## rhombohedral NiCO3 (R-3c)
r²SCAN results
remark: not the ground state
maximum local spin moment: 1.682 Bohr magnetons
lab value: ordered moment = 1.9 μB (for Ni, at 4.5 K, by neutron diffraction, on a powder)

## monoclinic NiPS3 (C2/m)
rev-vdW-DF2+U results
maximum local spin moment: 1.570 Bohr magnetons
lab value: ordered moment = 1.05 μB (monoclinic layered honeycomb, for Ni, quoted from earlier experiment)